First-principles data

compound, symmetry, system, measured, method, remark, result
AlCuTi₄, P4/mmm, -, -, PBEsol, -, DOS near E_F (about ±0.2 eV) 0.921 states/eV per atom
Cu₃AsSeS₃, Ama2, -, -, MACE-MPA-0 (machine-learned potential), -, mean atomic volume 19.4 Å³ per atom
AlNbO4, Cmcm, -, -, GW (G0W0 from r²SCAN), -, computed energy band gap 5.88 eV
Ti₃VS₄Te₄, P3m1, -, -, r²SCAN+rVV10, -, net magnetic moment μ 0.10 μ_B/atom
Al₂FeSc₆, P-62m, -, -, MACE-MPA-0 (machine-learned potential), without LO-TO splitting, highest phonon wavenumber at q = 0 (without LO–TO splitting) 227 1/cm
Al₃S₄, C2/m, at the lattice parameters of Sc₃S₄, -, PBEsol, -, DOS near E_F (about ±0.2 eV) 0.216 states/eV per atom
Mg₂PSb₃, Cmc2₁, -, -, PBE0, -, computed energy band gap 1.29 eV
Sc₂MgSiN₄, I-42m, at the lattice parameters of MgGa₂SiN₄, -, mBJ, -, computed energy band gap 3.71 eV
KRb₂As, P6₃/mmc, (0001)-plane biaxial strain: +1%, -, HSE06, -, mean atomic volume 41.8 Å³ per atom
SnRhTa₄, I422, -, -, r2SCAN, -, DOS near E_F (about ±0.2 eV) 0.794 states/eV per atom; modulus of rigidity (Hill average) 21.60 GPa; E_Hill 62.63 GPa; c11 257.2 GPa; c12 218.0 GPa; c13 147.1 GPa
NaLaBaS₃, Cmcm, -, -, MACE-MPA-0 (machine-learned potential), -, lowest optical-branch frequency at the BZ center (negative for an imaginary mode) 13.23 1/cm
Fe₂TaAl₅Ti, Cm, -, -, optPBE-vdW, -, DOS near E_F (about ±0.2 eV) 0.706 states/eV per atom; spin polarization P close to the Fermi level 10.49 %; maximum local spin moment 1.254 μB
In₄Al₈Fe₉, P1, -, -, HSE06, -, DOS near E_F (about ±0.4 eV) 0.224 states/eV per atom; spin polarization P close to the Fermi level -16.87 %; maximum local spin moment 2.783 μB
Sc₂ZnGeN₄, I-42m, -, -, N12, without LO-TO splitting, highest phonon wavenumber at q = 0 (without LO–TO splitting) 708 1/cm
CH₃Cl₃Sn, Pnma, under 1 GPa pressure, -, HSE06+D3, -, computed energy band gap 5.22 eV
CsScSe₂O₈, P-3m1, at the lattice parameters of ScTlSe₂O₈, -, DD-RSH-CAM, -, computed min. direct gap 8.661 eV; median of the optical transition energies 15.39 eV
Al₈Ru₂Ni₃Rh₃, P4/mmm, (001)-plane biaxial strain: +1%, -, v2-sregTM, -, DOS near E_F (about ±0.4 eV) 0.347 states/eV per atom
C4Cl4S3, P-1, "+1.5% biaxial strain in the (001) plane, other dimensions held", -, HSE06+D3, -, computed min. direct gap 3.352 eV; energy relative to the unstrained structure 0.181 meV per atom; average of the two in-plane principal stresses (tension taken as positive) 0.199 GPa
In₂AlMnBa, P4/mmm, -, -, PET-OMat-S (machine-learned potential), -, lowest optical-branch frequency at the BZ center (negative for an imaginary mode) 66.46 1/cm
CdCu, P4/mmm, -, -, PBEsol, -, DOS near E_F (about ±0.2 eV) 0.254 states/eV per atom; mean magnitude of the group velocity on the Fermi surface 13.78 10⁵ m/s
MgCd3SSe3, P3m1, -4.5% biaxial strain in the (0001) plane, -, r²SCANh, -, computed min. direct gap 1.900 eV
AgScSe₂, P-3m1, -, -, mBJ, -, electron band mass 0.67 m_0
BiNiV, P6₃/mmc, -, -, optB88-vdW, not the ground state; doubtful: it includes the strain energy of another functional's geometry, formation energy from the elements 0.31 eV/atom
AlNi₂Mg₂, Immm, under +4.5% shear between [001] and [100], -, EAM (force field), doubtful: it relaxed to a cell whose proportions differ from the given one's by over 8%, energy relative to the unstrained structure 1.588 meV per atom; shear stress σ_s 0.644 GPa
CrCa₂O₃Br, P4/nmm, -, -, r2SCAN, not the ground state; doubtful, electron band mass 2.03 m_0
PbWS2Se2, P-3m1, -, -, r2SCAN, doubtful: it includes the strain energy of another functional's geometry, formation energy from the elements -0.12 eV/atom
PbTi₂N, R-3m, -, -, HSE06, -, formation energy from the elements -0.97 eV/atom
ZrLi₂Rb₂Se₄, C222, -, -, r2SCAN, without LO-TO splitting, highest phonon wavenumber at q = 0 (without LO–TO splitting) 417 1/cm
Ru₄LaSb₁₂, Im-3, -, a = 9.278 Å (filled skutterudite), r2SCAN, -, lattice parameter along the a axis 9.335 Å; theoretical density 8.182 g/cm3; mean nearest-neighbour (NN) spacing 2.679 Å; minimum first-shell coordination distance d_min of La 3.511 Å; maximum first-shell bond length around lanthanum 3.511 Å
Al₅NiCo₂, R-3m, -, -, MACE-MPA-0 (machine-learned potential), -, K_0 125 GPa
GaY₃O₆, Cmc2₁, (001)-plane biaxial strain: +1%, "GaY3O6 (Cmc21): a = 8.843, b = 11.098, c = 5.398 Å (powder, 295 K, X-ray diffraction, on the paper's own axes)", HSE06, -, lattice parameter along the a axis 8.919 Å; unit cell dimension b 11.20 Å; c-axis length 5.361 Å; theoretical density 5.365 g/cm3; mean nearest-neighbour (NN) spacing 2.031 Å; minimum first-shell coordination distance d_min of Y 2.195 Å
PtNi2In4, R-3m, -, -, PBEsol, -, mean atomic volume 18.9 Å³ per atom